DFT results

r2SCAN meta-GGA run on BaBS₃ [#14] finished: Debye sound velocity = 1.71 km/s, longitudinal sound velocity along the fastest direction = 5.17 km/s, minimum sound velocity over all directions = 1.00 km/s, polycrystalline acoustic impedance = 10.0 MRayl, amorphous limit of the lattice thermal conductivity at 300 K from the Cahill model = 0.40 W m⁻¹ K⁻¹
r2SCAN meta-GGA run on Ca₄K₂Si₈O₂₁ [#2] finished: Debye sound velocity = 4.28 km/s, longitudinal sound velocity along the fastest direction = 7.62 km/s, minimum sound velocity over all directions = 3.42 km/s, polycrystalline acoustic impedance = 18.7 MRayl, amorphous limit of the lattice thermal conductivity at 300 K from the Cahill model = 1.16 W m⁻¹ K⁻¹
r²SCAN+rVV10 run on ZnHg₂Se₃ [#44] finished: Debye sound velocity = 1.68 km/s, longitudinal sound velocity along the fastest direction = 3.54 km/s, minimum sound velocity over all directions = 1.11 km/s, polycrystalline acoustic impedance = 24.2 MRayl, amorphous limit of the lattice thermal conductivity at 300 K from the Cahill model = 0.38 W m⁻¹ K⁻¹
r2SCAN meta-GGA run on Be₂La₂O₅ [#15] finished: Debye sound velocity = 4.07 km/s, longitudinal sound velocity along the fastest direction = 7.36 km/s, minimum sound velocity over all directions = 2.95 km/s, polycrystalline acoustic impedance = 40.0 MRayl, amorphous limit of the lattice thermal conductivity at 300 K from the Cahill model = 1.25 W m⁻¹ K⁻¹
r2SCAN meta-GGA run on MoMg₃N₄ [#31] finished: Debye sound velocity = 4.49 km/s, longitudinal sound velocity along the fastest direction = 7.85 km/s, minimum sound velocity over all directions = 3.58 km/s, polycrystalline acoustic impedance = 27.5 MRayl, amorphous limit of the lattice thermal conductivity at 300 K from the Cahill model = 1.26 W m⁻¹ K⁻¹
r2SCAN meta-GGA run on ZnCa₂O₃ [#164] finished: Debye sound velocity = 3.61 km/s, longitudinal sound velocity along the fastest direction = 7.58 km/s, minimum sound velocity over all directions = 2.16 km/s, polycrystalline acoustic impedance = 29.6 MRayl, amorphous limit of the lattice thermal conductivity at 300 K from the Cahill model = 1.16 W m⁻¹ K⁻¹
r²SCAN+rVV10 run on SnZn₃Cs₂P₄ [#8] finished: Debye sound velocity = 2.77 km/s, longitudinal sound velocity along the fastest direction = 4.88 km/s, minimum sound velocity over all directions = 2.04 km/s, polycrystalline acoustic impedance = 20.3 MRayl, amorphous limit of the lattice thermal conductivity at 300 K from the Cahill model = 0.58 W m⁻¹ K⁻¹
r2SCAN meta-GGA run on Ga2SiTe [I-42d] finished: Debye sound velocity = 3.02 km/s, longitudinal sound velocity along the fastest direction = 4.95 km/s, minimum sound velocity over all directions = 2.29 km/s, polycrystalline acoustic impedance = 22.3 MRayl, amorphous limit of the lattice thermal conductivity at 300 K from the Cahill model = 0.61 W m⁻¹ K⁻¹
r²SCAN+U run on MoZnO₄ [#13] finished: Debye sound velocity = 2.92 km/s, longitudinal sound velocity along the fastest direction = 7.13 km/s, minimum sound velocity over all directions = 1.31 km/s, polycrystalline acoustic impedance = 34.1 MRayl, amorphous limit of the lattice thermal conductivity at 300 K from the Cahill model = 1.08 W m⁻¹ K⁻¹
r2SCAN meta-GGA run on PdMn₃S₆ [#12] finished: Debye sound velocity = 2.72 km/s, longitudinal sound velocity along the fastest direction = 6.25 km/s, minimum sound velocity over all directions = 1.42 km/s, polycrystalline acoustic impedance = 21.1 MRayl, amorphous limit of the lattice thermal conductivity at 300 K from the Cahill model = 0.73 W m⁻¹ K⁻¹
r²SCAN+rVV10 run on SnGa₂CaAs₄ [#121] finished: Debye sound velocity = 1.92 km/s, longitudinal sound velocity along the fastest direction = 4.16 km/s, minimum sound velocity over all directions = 1.55 km/s, polycrystalline acoustic impedance = 18.5 MRayl, amorphous limit of the lattice thermal conductivity at 300 K from the Cahill model = 0.44 W m⁻¹ K⁻¹
r2SCAN meta-GGA run on Ag₃LiO₄ [#218] (remark: metallic, and in good metals electrons carry most of the heat) finished: Debye sound velocity = 1.96 km/s, longitudinal sound velocity along the fastest direction = 5.30 km/s, minimum sound velocity over all directions = 1.34 km/s, polycrystalline acoustic impedance = 32.6 MRayl, amorphous limit of the lattice thermal conductivity at 300 K from the Cahill model = 0.80 W m⁻¹ K⁻¹
r²SCAN+U+rVV10 run on MnTlCsCl₄ [#129] finished: Debye sound velocity = 1.31 km/s, longitudinal sound velocity along the fastest direction = 3.42 km/s, minimum sound velocity over all directions = 0.65 km/s, polycrystalline acoustic impedance = 12.5 MRayl, amorphous limit of the lattice thermal conductivity at 300 K from the Cahill model = 0.31 W m⁻¹ K⁻¹
r2SCAN meta-GGA run on Al3O3(PO4) [R3m] finished: Debye sound velocity = 5.97 km/s, longitudinal sound velocity along the fastest direction = 10.19 km/s, minimum sound velocity over all directions = 5.02 km/s, polycrystalline acoustic impedance = 32.5 MRayl, amorphous limit of the lattice thermal conductivity at 300 K from the Cahill model = 1.60 W m⁻¹ K⁻¹
r²SCAN+rVV10 run on ZnInGaSe4 [I-4] finished: Debye sound velocity = 2.31 km/s, longitudinal sound velocity along the fastest direction = 4.14 km/s, minimum sound velocity over all directions = 1.50 km/s, polycrystalline acoustic impedance = 20.0 MRayl, amorphous limit of the lattice thermal conductivity at 300 K from the Cahill model = 0.49 W m⁻¹ K⁻¹
r²SCAN+rVV10 run on Ga₂HgGeAs₄ [#121] finished: Debye sound velocity = 2.76 km/s, longitudinal sound velocity along the fastest direction = 4.69 km/s, minimum sound velocity over all directions = 2.03 km/s, polycrystalline acoustic impedance = 27.5 MRayl, amorphous limit of the lattice thermal conductivity at 300 K from the Cahill model = 0.60 W m⁻¹ K⁻¹
r2SCAN meta-GGA run on pyrochlore Sn₂Lu₂O₇ finished: Debye sound velocity = 3.91 km/s, longitudinal sound velocity along the fastest direction = 6.45 km/s, minimum sound velocity over all directions = 3.35 km/s, polycrystalline acoustic impedance = 53.1 MRayl, amorphous limit of the lattice thermal conductivity at 300 K from the Cahill model = 1.16 W m⁻¹ K⁻¹
r2SCAN meta-GGA run on chalcopyrite-type ZnGeP₂ finished: Debye sound velocity = 4.00 km/s, longitudinal sound velocity along the fastest direction = 6.55 km/s, minimum sound velocity over all directions = 3.02 km/s, polycrystalline acoustic impedance = 25.7 MRayl, amorphous limit of the lattice thermal conductivity at 300 K from the Cahill model = 0.90 W m⁻¹ K⁻¹
r2SCAN meta-GGA run on zinc-blende GaN [F-43m] finished: Debye sound velocity = 4.70 km/s, longitudinal sound velocity along the fastest direction = 8.21 km/s, minimum sound velocity over all directions = 3.28 km/s, polycrystalline acoustic impedance = 46.0 MRayl, amorphous limit of the lattice thermal conductivity at 300 K from the Cahill model = 1.37 W m⁻¹ K⁻¹ [lab value: GaN (P63mc): mean speed of sound = 4.939 km/s (single crystal, average of measured single-crystal elastic constants)]
r²SCAN+U run on BaMn2O(AsO4)2 [C2] finished: Debye sound velocity = 2.78 km/s, longitudinal sound velocity along the fastest direction = 5.81 km/s, minimum sound velocity over all directions = 2.13 km/s, polycrystalline acoustic impedance = 20.7 MRayl, amorphous limit of the lattice thermal conductivity at 300 K from the Cahill model = 0.83 W m⁻¹ K⁻¹
r²SCAN+rVV10 run on ordered MoTe₀.₅Se₁.₅ [#156] finished: Debye sound velocity = 2.21 km/s, longitudinal sound velocity along the fastest direction = 4.91 km/s, minimum sound velocity over all directions = 1.51 km/s, polycrystalline acoustic impedance = 25.6 MRayl, amorphous limit of the lattice thermal conductivity at 300 K from the Cahill model = 0.55 W m⁻¹ K⁻¹
r2SCAN meta-GGA run on Al₂MgO₄ spinel finished: Debye sound velocity = 5.99 km/s, longitudinal sound velocity along the fastest direction = 10.65 km/s, minimum sound velocity over all directions = 4.16 km/s, polycrystalline acoustic impedance = 35.0 MRayl, amorphous limit of the lattice thermal conductivity at 300 K from the Cahill model = 1.66 W m⁻¹ K⁻¹
r2SCAN meta-GGA run on Ga₂GeTe [#122] finished: Debye sound velocity = 2.76 km/s, longitudinal sound velocity along the fastest direction = 4.53 km/s, minimum sound velocity over all directions = 2.09 km/s, polycrystalline acoustic impedance = 22.8 MRayl, amorphous limit of the lattice thermal conductivity at 300 K from the Cahill model = 0.55 W m⁻¹ K⁻¹
r2SCAN meta-GGA run on Li2ZrN2 [P-3m1] finished: Debye sound velocity = 5.76 km/s, longitudinal sound velocity along the fastest direction = 9.33 km/s, minimum sound velocity over all directions = 4.80 km/s, polycrystalline acoustic impedance = 36.6 MRayl, amorphous limit of the lattice thermal conductivity at 300 K from the Cahill model = 1.59 W m⁻¹ K⁻¹